With PBE, we obtain for SnCO4 (space group P4/nbm) a volume of 9 Å³/atom.
With PW91, we obtain for NaCl-type ScBi a volume of 27 Å³/atom.
With PBEsol, we obtain for Sn2PbSi5 (space group Cmm2, No. 35) a volume of 25 Å³/atom.
In the lab, unstrained Ba3MgNb2O9 (P-3m1) shows a volume of 13.64 Å³/atom (diffraction). With PBEsol, we obtain for Ba3MgNb2O9 (space group P-3m1) (-1.2% uniaxial strain along [0001]) a volume of 13 Å³/atom.
When Li2S (Fm-3m) at ambient pressure is measured, the volume is 15.62 Å³/atom (diffraction). With PBEsol, we obtain for Li2S (space group Fm-3m, No. 225) (P = 4 GPa) (remark: doubtful) a volume of 14 Å³/atom.
Calculations on InGaP2 (space group P3m1, No. 156) with PET-OMat-S+D3(BJ) (machine-learned potential) yield a volume of 23 Å³/atom.
With GFN1-xTB (tight binding), we obtain for In8PAs7 (space group I-42m, No. 121) (P = 0.5 GPa) a volume of 28 Å³/atom.
With PBEsol, we obtain for CdZnTe2 (space group I-42d, No. 122) a volume of 31 Å³/atom.
Calculations on Hf4Co7Ge6 (space group Im-3m, No. 229) (biaxially strained by +1.5% in the (110) plane) with PET-OMat-S (machine-learned potential) yield a volume of 14 Å³/atom.
As measured, SbAl (F-43m) has a volume of 28.86 Å³/atom (diffraction). With PBE, we obtain for SbAl (space group I41/amd, No. 141) a volume of 23 Å³/atom.
Calculations on TaNb3N4 (space group P-6m2, No. 187) (+0.8% uniaxial strain parallel to [11-20]) with PBE yield a volume of 11 Å³/atom.
Experiment gives unstrained RuO2 (P42/mnm) a volume of 10.45 Å³/atom (diffraction). With PET-OMAD-S (machine-learned potential), we obtain for RuO2 (space group P42/mnm) (-2.4% biaxial strain in the (001) plane) a volume of 10 Å³/atom.